At the hybrid DFT (HSE06) level, scheelite-type lutetium vanadate (-1.2% (110) biaxial strain) shows a theoretical minimum direct band gap of 4.105 eV. Measurements on LuVO4 (I41/amd) find an optical gap of 3.76 eV (at an unstated temperature, by optical absorption, on a single crystal).
According to DFT (r2SCAN), KCsS (#166) has a density ρ of 2.850 g/cm^3, an average nearest-neighbor distance ⟨dNN⟩ of 3.240 angstrom, a cell parameter a of 5.461 angstrom, a cell length c of 27.62 angstrom and a ⟨d⟩ from the S site to its 8 NNs of 3.383 angstrom.
According to OFR2, ZnRu3V2 (#123) has a heat of formation of -0.3 eV per atom.
According to DFT (r2SCAN), RuPt3Cu2Al6 (I4mm) has an average DOS within approximately ±0.4 eV of the Fermi level of 0.304 states/eV per atom and a max. Γ phonon freq. (computed cell) of 364.1 1/cm.
According to DFT-PBEsol, BiAgBaSeS2 (#6) has a B0 of 44 GPa.
According to mTASK, NaNO3 (nitrate of soda) (#59) has a theoretical band-gap energy of 4.6 eV.
At the hybrid DFT (HSE06) level, SrRh2As2 (I4/mmm) shows an average DOS within approximately ±0.2 eV of the Fermi level of 0.365 states/eV per atom.
According to DFT-PBEsol, Lu2AuZn (Pm) has a heat of formation of -0.6 eV per atom.
At the DFT (r2SCAN) level, Ac3KCs2Te6 (#12) shows a static k value of 11.
According to DFT (r2SCAN), Cd2SrO3 (#71) (using the SrZn2O3 cell parameters) has a lowest ω_opt(Γ) (< 0 if imaginary) of -210.1 1/cm, a ⟨ε∞⟩ of 4.621 and a zero-frequency electronic refractive index (directional average) of 2.150.
At the TM level, rock-salt cadmium monosulfide (+3% (111) biaxial strain) shows a mean atomic volume of 21 Å3/atom. In experiments on unstrained CdS (F-43m), the volume is 24.81 Å³/atom (diffraction).
According to DFT-PBEsol, Ga2CuAgSe4 (#121) has a heat of formation of -0.4 eV per atom.